Au4AgSn (space group C2/m)
functional: DFT (r2SCAN)
mean atomic volume: 18.4 Å^3/atom

Ba5Al6 (space group P-6m2)
functional: LDA+SOC
near-Fermi-level density of states (DOS, window half-width ≈ 0.4 eV): 0.675 states/eV per atom

AgAlCu5Rh (space group Pmm2, No. 25), +3.38% [010]/[001] shear strain
functional: DFT (r2SCAN)
near-Fermi-level density of states (DOS, window half-width ≈ 0.2 eV): 0.376 states/eV per atom
strain energy Es: 2.322 meV per atom
tangential stress: 1.730 GPa

Co4NiCu5 (space group Cm)
functional: DFT (PBEsol)
near-Fermi-level density of states (DOS, window half-width ≈ 0.2 eV): 1.014 states/eV per atom
electron spin polarization in an energy window around EF: -63.15 %
maximum local spin moment: 1.577 μ_B

IrTi (space group P4/mmm, No. 123), ε_[110] = -1.6%, uniaxial
functional: DFT-LDA
mean atomic volume: 14.2 Å^3/atom
experiment: unstrained IrTi (P4/mmm): volume = 14.74 Å³/atom (diffraction)

CoIr9Ru2 (space group P4/mmm, No. 123), (001) plane strained biaxially by +2.4%
functional: DFT (PBEsol)
relative change in the (001) interplanar spacing: -1.874 %

Cl3IIn2NaTl (space group Pm, No. 6)
functional: HSE12
theoretical electronic band gap: 2.42 eV

In3Ni2 (space group P-3m1, No. 164), ε_[0001] = +2.4%, uniaxial
functional: SCAN
near-Fermi-level density of states (DOS, window half-width ≈ 0.2 eV): 0.300 states/eV per atom

Li3S3Sb (space group R-3, No. 148), (0001) plane strained biaxially by -2%
functional: DFT (r2SCAN)
mean atomic volume: 20.4 Å^3/atom

BaWAs3 (space group C2/m)
functional: DFT (r2SCAN)
cell length a: 17.09 Å
b: 4.596 Å
unit-cell parameter c: 7.472 Å
D_calc: 6.245 g cm⁻³
mean distance to the closest neighbouring atom: 2.603 Å
cell angle beta (conventional cell): 98.42 degrees

AlAuNiPd3 (space group P-6m2, No. 187)
functional: DFT (PBEsol)
theoretical electronic band gap: 0.00 eV

Co2HfIn2Ir2Zr (space group P-4m2, No. 115), (001) plane strained biaxially by -1.6%
functional: DFT (r2SCAN)
near-Fermi-level density of states (DOS, window half-width ≈ 0.2 eV): 0.314 states/eV per atom
electron spin polarization in an energy window around EF: 77.04 %
maximum local spin moment: 1.378 μ_B
orbital magnetic moment of the most magnetic element: 0.032 μ_B
⟨σ∥⟩ (tension positive): -3.508 GPa

CNb2Si (space group P63/mmc, No. 194)
functional: PET-OMAD-S (machine-learned potential)
Hill-averaged shear modulus GH: 104.5 GPa
Young's modulus (Voigt–Reuss–Hill average): 266.6 GPa
single-crystal elastic constant C11: 286.6 GPa
single-crystal elastic constant C12: 126.2 GPa
single-crystal elastic constant C13: 163.9 GPa
single-crystal elastic constant C33: 310.9 GPa

Mg3STe2 (space group P3m1, No. 156)
functional: DFT (r2SCAN)
remark: without LO-TO splitting
top zone-centre optical mode: 388 1/cm

CO2 (space group Pa-3, No. 205), ε_[110] = +3%, uniaxial
functional: DFT-LDA
direction-averaged hole mass mh (harmonic mean): 5.069 m_0

Mg8SSe7 (space group P3m1), -4.5% biaxial strain in the (0001) plane
functional: GW (G₀W₀@PBEsol)
theoretical lowest direct band-gap energy E_dir: 3.924 eV

Al5AsGa3Sb7 (space group R3m, No. 160)
functional: MACE-MPA-0 (machine-learned potential)
formation energy per atom: -0.19 eV atom⁻¹

Mn2NiSi (space group I4/mmm, No. 139)
functional: DFT (PBEsol)
remark: without LO-TO splitting
top zone-centre optical mode: 354 1/cm

Br4I2NbTl2 (space group I4/mmm, No. 139)
functional: DFT (r2SCAN)
near-Fermi-level density of states (DOS, window half-width ≈ 0.2 eV): 0.938 states/eV per atom

AgMg5 (space group I4/mcm)
functional: DFT (r2SCAN)
formation energy per atom: 0.01 eV atom⁻¹

BiKO6Zr2 (space group R3, No. 146)
functional: HSE06+BSE
binding energy of the first direct exciton: 0.488 eV
reflectance (589 nm): 14.93 %
index of refraction n for 589 nm light: 2.259

CaSe (space group P63/mmc, No. 194)
functional: optB88-vdW
mean atomic volume: 26.7 Å^3/atom

Ta3Ti3Ir2 (space group R32)
functional: DFT (PBEsol)
mean atomic volume: 15.9 Å^3/atom

Pb3S4Sn (space group C2/m, No. 12), ordering with C2/m symmetry, 46% of pairs unlike
functional: AM05
remark: doubtful: it includes the strain energy of another functional's geometry
energy per atom referenced to the C2/m-ordered phase with 42% unlike pairs: 0.462 meV per atom

S4SiZr (space group I41/amd, No. 141)
functional: B1WC
theoretical electronic band gap: 2.55 eV

Ge2Ga2Se5 (space group P-3m1)
functional: r2SCAN+rVV10
formation energy per atom: -0.36 eV atom⁻¹

UGeS (space group P4/nmm)
functional: DFT (PBEsol)
single-crystal elastic constant C13: 35.93 GPa
single-crystal elastic constant C33: 193.5 GPa
single-crystal elastic constant C44: 70.53 GPa
maximum local spin moment: 1.531 μ_B
Poisson's ratio (Hill): 0.224
vL (polycrystal): 4.588 km/s
experiment: ordered moment = 1.26 μB (for U, 4 K, neutron powder diffraction)

Ga3InN4 (space group Pmm2, No. 25)
functional: PET-OMat-S (machine-learned potential)
Debye temperature from elastic constants: 536.4 K

Ga3AlPSb3 (space group Pmm2)
functional: TASK
electron effective mass m*: 0.17 m_0

Ag2Au3CaMg (space group C2, No. 5)
functional: N12
formation energy per atom: -0.35 eV atom⁻¹

CsAlS2 (space group C2/c), -0.75% uniaxial strain along [010]
functional: evGW0@r2SCAN
theoretical electronic band gap: 5.65 eV

AlNaO4Si (space group I-4, No. 82)
functional: SevenNet-0+D3(BJ) (machine-learned potential)
single-crystal elastic constant C44: 36.31 GPa
Poisson's ratio (Hill): 0.267
vL (polycrystal): 6.342 km/s
shear sound speed (polycrystalline): 3.576 km/s
Debye temperature from elastic constants: 499.1 K
experiment: AlNaO4Si (nepheline, P63): Poisson's ratio = 0.24 (natural mineral, Vishnevya Mts)